First-principles data

crystal	space group	system	lab value	method	remark	longitudinal sound velocity v_l (polycrystalline) [km s⁻¹]	transverse elastic wave velocity in the polycrystal [km s⁻¹]	elastic Debye temperature θ_D [K]
Nb3VCr2Co2	Cmmm	-	-	PBEsol	-	5.922	2.539	359.5
Cr3Te2Se2	C2/m	-	-	r²SCAN	-	3.965	2.213	258.5
Mg2SnS4	Fd-3m	-	-	MACE-MPA-0 (machine-learned potential)	-	5.578	2.942	351.6
HgCu7	Fm-3m	-	-	GFN1-xTB (tight binding)	-	2.803	1.074	148.9
In3AlO	Pm-3m	in the Sc3AlO lattice	-	MACE-MPA-0 (machine-learned potential)	-	3.388	2.375	298.6
A15 Mo3Ge	Pm-3n	-	Debye temperature = 510 K (polycrystal, calorimetric, low-temperature specific heat)	PBEsol	-	6.518	3.574	483.6
ZrAg3	Pm-3m	in the VAg3 lattice	-	PET-OMat-S (machine-learned potential)	-	4.341	1.520	197.7
PdPt3Si8	Pm-3m	-	-	SevenNet-l3i5 (machine-learned potential)	-	4.791	1.485	199.3
Pt3Ni3Mg2	Pmmm	-	-	r²SCAN	-	4.742	2.525	351.8
Pd7Cd	Fm-3m	-	-	GFN1-xTB (tight binding)	-	3.668	1.341	180.1
Ir2AlGa	Fm-3m	-	-	PET-MAD-S 1.6 (machine-learned potential)	-	4.815	2.580	358.9
Ti3Si	Pm-3n	-	-	PET-OMat-S (machine-learned potential)	-	6.408	3.355	447.8
Nb6AlPb	Pm-3	-	-	PET-MAD-S 1.6 (machine-learned potential)	-	4.944	2.633	331.5
silver thiophosphate (Ag3PS4)	P-43m	-	-	PET-OMAD-S (machine-learned potential)	-	4.307	1.970	240.0
Mn4CuTe8	F-43m	-	-	PET-OMat-S (machine-learned potential)	-	2.870	1.505	168.1
TaRuFeIn	F-43m	-	-	r²SCAN	-	5.565	3.090	415.2
Mg2GdAu	I4/mmm	-	-	PBEsol	-	3.545	1.858	226.7
VPd3	P6_3/mmc	-	VPd3 (I4/mmm): longitudinal speed of sound = 5.137 km/s (polycrystal, ultrasonic), transverse speed of sound = 2.664 km/s (polycrystal, ultrasonic)	r²SCAN	-	4.932	2.412	331.0
Mn2Ir4TlAl	P4/mmm	-	-	rVV10	not the ground state	4.438	2.320	311.6
L12 Pd3Sn	Pm-3m	-	-	BEEF-vdW	-	4.344	2.211	287.5
Zr6HgZn	Pm-3	-	-	PET-OMat-S (machine-learned potential)	-	4.670	2.643	315.0
FeSi-type cobalt monosilicide	-	-	Debye temperature = 625 K (B20, from elastic constants)	HSE06	-	7.881	4.399	668.5
NbCo3Te4	P-43m	-	-	PET-OMat-S (machine-learned potential)	-	2.652	1.164	136.7
ScTi2As	Cmcm	-	-	r²SCAN	-	6.301	3.683	463.0